| compound | space group | method | result | experimental value |
|---|---|---|---|---|
| Ca₂TlIO₆ | R3 | r2SCAN+D3(BJ) | formation energy per atom -1.78 eV/atom | - |
| HfSi2 | P6222 | DFT (r2SCAN) | cell volume per atom 16.0 A^3/atom | HfSi2 (Cmcm): volume 16.23 Å³/atom (diffraction) |